crystal, space group, system, theory, computed bandgap [eV], measured
La2NiP, Pnma, -, GGA-PBEsol, 0.00, -
cubic Ag, "Im-3m, cubic", under uniaxial strain of +3.6% in the [001] direction, HSE12s, 0.00, "unstrained Ag (Fm-3m): band gap 0 eV (a metal, no gap)"
orthorhombic MoPt2, "Immm, orthorhombic", (010)-plane biaxial strain: -2%, MS-PBEl, 0.00, -
orthorhombic Rh7Ni5, "Pmm2, orthorhombic", -, HSE12s, 0.00, -